DFT results

At the r2SCAN meta-GGA level, LiPt<sub>5</sub> (P4/mmm, #123) (using the Pt<sub>5</sub>Cu cell parameters) shows a bulk elastic modulus of 132 GPa. According to DFT-LDA, MnCu<sub>2</sub>SiS<sub>3</sub>Se (Cm, #8) (at p = 7.5 GPa) has a net spin moment of 0.6 μ_B/atom. According to r2SCAN meta-GGA, WSi8 (I4/mmm) (on the lattice of WAl8) has a mean NN distance of 2.722 angstrom and an average nearest-neighbor distance at the 12-coordinate Si site of 2.818 angstrom. According to DFT (PBEsol), NbNiGe<sub>2</sub> (P4/nmm, #129) (AFM, alternating (110) planes) has a V/N of 15 A^3/atom. According to r2SCAN meta-GGA, Be<sub>7</sub>MgS<sub>5</sub>Se<sub>3</sub> (P3m1, #156) has a ΔH<sub>f</sub> of -1.1 eV per atom. According to PET-OMat-S (machine-learned potential), Zr5Al2B3 (R-3m) (remark: without LO-TO splitting) has a highest phonon wavenumber at q = 0 (without LO–TO splitting) of 554 cm⁻¹. According to v2-sregTM, ZnEuSbF (P4/nmm, #129) has a net spin moment of 1.7 μ_B/atom. At the TASK level, AlRbP (C2/m, #12) (+0.8% uniaxial deformation along [010]) shows a direction-averaged hole mass m<sub>h</sub> (harmonic mean) of 0.550 m_e. According to DFT (PBEsol), Cd<sub>2</sub>Mg<sub>2</sub>Cs<sub>4</sub>Sb<sub>3</sub>As (Fmm2, #42) (at p = 2 GPa) (remark: doubtful: the gap is so narrow that the bands may be inverted) has a conduction-band effective mass of 0.20 m_e. At the GW (G0W0@r²SCAN) level, C11H15CuCl2N2O2 (P1) shows a calculated band gap of 2.6 eV. According to DFT (PBEsol), SnSc<sub>3</sub>P<sub>2</sub> (P6<sub>3</sub>/mmc, #194) has a bulk elastic modulus of 87 GPa. At the HSE06 hybrid DFT level, FeSeO (P2<sub>1</sub>/c, #14) (under biaxial strain of -2.4% in the (100) plane) shows a maximum first-shell Se–neighbour separation r<sub>max</sub> of 2.378 angstrom and a relative change in the (100) interplanar spacing of 1.062 %. At the DFT (PBEsol) level, HgSn<sub>2</sub>Pb<sub>2</sub>S<sub>5</sub> (Cm, #8) (under biaxial strain of +1% in the (001) plane) shows a direction-averaged hole mass m<sub>h</sub> (harmonic mean) of 0.241 m_e, a strain energy per atom of 0.922 meV atom⁻¹ and a direction-averaged in-plane stress σ<sub>ip</sub> (positive for tension) of 0.636 GPa. According to TASK, Sr3Li2Fe2O5Se2 (I4/mmm) has a net spin moment of 0.7 μ_B/atom. According to r²SCAN+rVV10, TaCo4Al5 (P4/mmm) (-0.5% biaxial strain in the (001) plane) has a V/N of 12 A^3/atom. According to RPA@r²SCAN, Cs<sub>2</sub>Te<sub>5</sub> (C2/m, #12) has a ΔH<sub>f</sub> of -0.7 eV per atom. At the WC level, Pt<sub>4</sub>Cr (I4/m, #87) (remark: not the ground state) shows a net spin moment of 0.4 μ_B/atom. At the DFT (PBEsol) level, Zr5WZn2 (I4/mmm) shows a V/N of 19 A^3/atom. At the r2SCAN meta-GGA level, tetragonal BaTiO3 (P4mm) shows a V/N of 13 A^3/atom. As measured, it has a volume of 12.86 Å³/atom (diffraction). At the MACE-MPA-0 (machine-learned potential) level, Fe<sub>2</sub>Mn (Cmcm, #63) shows a polycrystalline shear modulus in the Voigt-Reuss-Hill approximation of 107.3 GPa, a VRH-averaged elastic modulus E of 275.5 GPa, a Poisson's ratio (Voigt–Reuss–Hill average) of 0.284, a longitudinal acoustic velocity (polycrystalline average) of 6.309 km/s, a polycrystalline transverse sound velocity of 3.468 km/s and a θ<sub>D</sub> from elastic constants of 528.3 K. At the Stillinger-Weber (force field) level, Zn<sub>2</sub>HgTe<sub>3</sub> (Cc, #9) shows a polycrystalline shear modulus in the Voigt-Reuss-Hill approximation of 18.16 GPa, a VRH-averaged elastic modulus E of 48.51 GPa, a Poisson's ratio (Voigt–Reuss–Hill average) of 0.336, a longitudinal acoustic velocity (polycrystalline average) of 3.342 km/s, a polycrystalline transverse sound velocity of 1.661 km/s and a θ<sub>D</sub> from elastic constants of 178.5 K. According to r²SCAN0, chalcopyrite GaCuSe<sub>2</sub> (+2.4% shear, axes [110] and [001]) has a calculated lowest direct band-gap energy E<sub>dir</sub> of 2.202 eV. As measured, unstrained GaCuSe2 (I-42d) has a band gap of 1.7 eV (experimental value quoted from Samanta). At the HSE06 hybrid DFT level, TiMn<sub>2</sub>FeO<sub>6</sub> (R3, #146) shows a maximum local spin moment of 4.450 μ_B. According to DFT (PBEsol), TiPbAs<sub>2</sub>O<sub>8</sub> (C2/m, #12) (under biaxial strain of +4.5% in the (010) plane) has a V/N of 15 A^3/atom.